Simulation summary

crystal & space group & system & functional & remark & calculated band gap [eV] & expt. \\
\hline
Cs$_{3}$Bi$_{2}$Br$_{9}$ & P$\bar{3}$m1, trigonal & - & DD-r2SCANH & - & 4.4 & optical gap = 2.58 eV (layered vacancy-ordered triple perovskite, powder, 300 K, diffuse reflectance) \\
Ti$_{2}$CGe MAX phase & - & - & PBEsol & - & 0.0 & band gap = 0 eV (a metal, no gap) \\
YPd$_{5}$Sn & P4/mmm, tetragonal & - & HSE06 & - & 0.0 & - \\
SbTaO$_{4}$ & I4$_{1}$/a, tetragonal & - & HISS & - & 3.9 & SbTaO4 (Pna21): band gap = 3.7 eV (powder, diffuse reflectance) \\
Y$_{2}$IrNiB$_{2}$N$_{2}$ & P$\bar{4}$m2, tetragonal & - & PBEsol & - & 0.0 & - \\
3R-MoSe$_{2}$ & - & +1.5% uniaxial deformation along [11$\bar{2}$0] & B1WC & - & 1.5 & MoSe2 (R3m): optical gap = 1.54 eV (nanostructure, 1 layer, photoluminescence) \\
L12 TiAl$_{3}$ & Pm$\bar{3}$m, cubic & +1% uniaxial deformation along [110] & HSE06 & - & 0.0 & unstrained TiAl3 (phase not stated): band gap = 0 eV (metallic, no gap) \\
RuAu$_{3}$ & Cmmm, orthorhombic & lattice parameters set to RuRh$_{3}$ values & HSE06 & - & 0.0 & - \\
HfVTi$_{2}$N$_{4}$ & I4/mmm, tetragonal & - & HSE06 & not the ground state; doubtful & 0.0 & - \\
Pt$_{2}$CuZn & Pmm2, orthorhombic & - & PBEsol & - & 0.0 & - \\
In$_{2}$GaN$_{3}$ & P$\bar{3}$m1, trigonal & +2% equibiaxial strain in (0001) & HSE06@PBE & - & 1.0 & - \\
MgYAu$_{2}$Cd$_{2}$ & P$\bar{3}$m1, trigonal & - & r2SCAN+D3(BJ)-ATM+SOC & - & 0.0 & - \\